First-principles data

Compound & Symmetry & Case & Method & Result & observed \\
\hline
CaMn$_2$As$_2$ & P-3m1 & +1% biaxial strain parallel to (0001) & rSCAN & largest spin moment on one atom 4.055 μB & - \\
D022 tantalum trialuminide & - & under 4 GPa & vdW-DF-C09 & density of states within about 0.2 eV of the Fermi level 0.145 states/eV per atom & - \\
ScRuCd$_2$ & Fm-3m & - & revPBE & density of states within about 0.2 eV of the Fermi level 1.206 states/eV per atom; mean Fermi velocity 2.989 10⁵ m/s & - \\
WRuIrCo & Pmmm & - & GGA-PBEsol & lattice constant a 3.711 Å; lattice constant b 3.735 Å; lattice constant c 3.816 Å; density 16.83 g/cm³; mean distance to the nearest neighbour 2.633 Å; shortest distance from Ir to its first shell of neighbours 2.633 Å & - \\
selenium & Pm-3m & under 1 GPa & GGA-PBE & volume 22 Å³ per atom & Se (P21/c) at ambient pressure: volume 29.81 Å³/atom (299 K, diffraction) \\
WMoS4 & Pm & +1.5% biaxial strain in the (001) plane & MACE-MPA-0+D3(BJ) (machine-learned potential) & energy relative to the unstrained cell 8.190 meV/atom; mean in-plane stress, positive in tension 4.771 GPa & - \\
InGa$_3$O$_6$ & Cm & ε = -3% along [100], all other strain components zero & GGA-PBE & mean distance to the nearest neighbour 1.897 Å; shortest distance from O to its first shell of neighbours 1.838 Å; longest distance from O to its first shell of neighbours 2.206 Å & - \\
TiPt$_2$NiSi$_4$ & Pm & -2% biaxial strain parallel to (010) & GGA-PBE & volume 15 Å³ per atom & - \\